Crystal	Space group	System	measured	Functional	Remark	Highest optical phonon frequency at Γ [cm^-1]
SnNb3C2Ge2	P3m1	-	-	PET-OMAD-S (machine-learned potential)	without LO-TO splitting	664
rhombohedral GaAlAsSb	R3m	-	-	PET-OMat-S (machine-learned potential)	without LO-TO splitting	345
cubic Li2PtCd	F-43m	-	-	PBEsol	without LO-TO splitting	373
hexagonal columbium carbide (NbC)	P6_3/mmc	-	-	CHGNet 0.3.0 (machine-learned potential)	without LO-TO splitting	571
trigonal HgCdSTe	P3m1	lattice fixed to that of HgZnSTe	-	MACE-MPA-0 (machine-learned potential)	without LO-TO splitting	260
antifluorite dilithium sulfide	-	-	highest zone-centre phonon 373 cm⁻¹ (powder, Raman spectroscopy)	PBE	without LO-TO splitting	374
α-trigermanium tetranitride	-	-	Ge3N4 (Fd-3m): highest zone-centre phonon 854 cm⁻¹ (polycrystal, Raman)	r2SCAN	without LO-TO splitting	900
MoNi2Cu	Fm-3m	-	-	PET-OMat-S (machine-learned potential)	without LO-TO splitting	232
rock-salt InN	Fm-3m	on the lattice of HfN	InN (F-43m): highest zone-centre phonon 457 cm⁻¹ (film, Raman scattering)	PBEsol	without LO-TO splitting	381
TiS2	P-3m1	-	-	GFN1-xTB (tight binding)	doubtful: it relaxed to a cell whose proportions differ from the given one's by over 8%; without LO-TO splitting	312
LaSe	Fm-3m	on the lattice of LaTe	-	PBE	without LO-TO splitting	118
tetragonal titanium(IV) oxide (TiO2)	P4_2/nmc	lattice fixed to that of HfO2	unstrained TiO2 (rutile, P42/mnm): highest zone-centre phonon 826 cm⁻¹ (Raman-active B2g mode)	PBE	without LO-TO splitting	563
cubic perovskite strontium titanium trioxide	-	at 8 GPa	SrTiO3 (cubic perovskite, Pm-3m) at ambient pressure: highest zone-centre phonon 546.1 cm⁻¹ (single crystal, 300 K, FTIR reflectivity)	PBE	without LO-TO splitting	554
AlB5N3Sb3	C2	-	-	PET-OMat-S+D3(BJ) (machine-learned potential)	without LO-TO splitting	1245
tungsten(IV) sulfide (WS2)	-	2D sheet, +4.5% uniaxial strain along the shortest lattice vector	-	MACE-MPA-0 (machine-learned potential)	without LO-TO splitting	409
1T-nickel ditelluride	-	-	-	optB88-vdW	without LO-TO splitting	235
tetragonal hafnium germanate (HfGeO4)	I-4m2	-	-	SevenNet-l3i5 (machine-learned potential)	without LO-TO splitting	699
RhNiAl2	P4/mmm	-3.6% biaxial strain in the (001) plane	-	PET-OMat-S (machine-learned potential)	without LO-TO splitting	362
cubic MnHg	Pm-3m	lattice fixed to that of MnPd	-	SevenNet-l3i5 (machine-learned potential)	without LO-TO splitting	159
orthorhombic SbTaSe4	Cmmm	-	-	MACE-MPA-0 (machine-learned potential)	without LO-TO splitting	204
orthorhombic Y2HfNb	Pmm2	-	-	PET-MAD-S 1.6 (machine-learned potential)	without LO-TO splitting	164
orthorhombic SiGe	Ama2	[001]–[010] shear strain: +3%	Si0.5Ge0.5 (diamond-type random alloy, Fd-3m): highest zone-centre phonon 490 cm⁻¹ (film, 300 K, Raman scattering)	LDA	without LO-TO splitting	485
antifluorite dilithium telluride	Fm-3m	-	-	PBE	without LO-TO splitting	295
SnCdSSe	-	2D sheet, strained +0.8% along both in-plane axes	-	PBEsol	without LO-TO splitting	274